BaHfV2O7 in Imma was studied in HSE, where its calculated band gap equals 0.0 eV.
AgFeOSe in R3m, no. 160 was studied in GGA-PBE, where its density of states within about 0.2 eV of the Fermi level equals 0.921 states/eV per atom, its mean Fermi velocity equals 2.059 10⁵ m/s, its spin polarisation near the Fermi level equals -43.30 % and its largest spin moment on one atom equals 3.246 μB.
AgHf in P4/nmm, no. 129 was studied in MACE-MPA-0 (machine-learned potential), where its volume equals 19 Å³/atom.
Bi5Sb3 in R3m, no. 160 (+1.6% [11-20] uniaxial strain) was studied in GGA-PBE, where its volume equals 35 Å³/atom.
ilmenite-type cadmium metastannate (fixed CaSnO3 cell) was studied in optB88-vdW (remark: doubtful), where its hole mass (harmonic mean over directions) equals 2.599 m_e.
An atomically thin sheet of GeSb2Te4 (GST124) was studied in WC, where its calculated band gap equals 0.3 eV.
Li2MgMn3O8 in R-3m, no. 166 was studied in GGA-PBEsol, where its largest spin moment on one atom equals 2.739 μB. When Li2MgMn3O8 (cation-ordered cubic spinel, P4332) is measured, the ordered moment is 3 μB (powder, for Mn, 1.8 K, SQUID magnetisation isotherm up to 7 T).
Mn3NaNiO8 in Cm, no. 8 was studied in PBE+U, where its net magnetic moment equals 0.8 μB/atom.
GeSi5C2 in R3m was studied in GFN1-xTB (tight binding) (remark: doubtful: it relaxed to a cell whose proportions differ from the given one's by over 8%), where its volume equals 16 Å³/atom.
Within SevenNet-0 (machine-learned potential), Al2Ga4P3Sb3 in P-4m2, no. 115 is found to have a bulk modulus of 57 GPa.
scheelite-type zirconium germanate (+1.5% [001] uniaxial strain) was studied in rigid-ion Morse (force field), where its energy relative to the unstrained cell equals 2.339 meV/atom and its uniaxial stress, positive in tension equals 4.590 GPa.
ZrN in Fm-3m (on the lattice of TiN) was studied in GGA-PBEsol (remark: without LO-TO splitting), where its highest zone-center phonon frequency equals 743 cm-1.
Within PET-MAD-S 1.6 (machine-learned potential), SbNbSe4 in Cmmm is found to have a lowest optical phonon at the zone centre (negative if imaginary) of -117.1 cm⁻¹.
Within GGA-PBE, C4Mn4Y in P4_2/nmc, no. 137 is found to have a largest spin moment on one atom of 0.470 μB.
Within DFT-LDA, hexagonal Mg2Ni (-3% [0001] uniaxial strain) is found to have a mean transverse strain of 0.734 %.
Within GGA-PBEsol, H6Hf2Ti3Zr in Pm, no. 6 (+2.4% [001] uniaxial strain) is found to have a density of states within about 0.4 eV of the Fermi level of 0.603 states/eV per atom.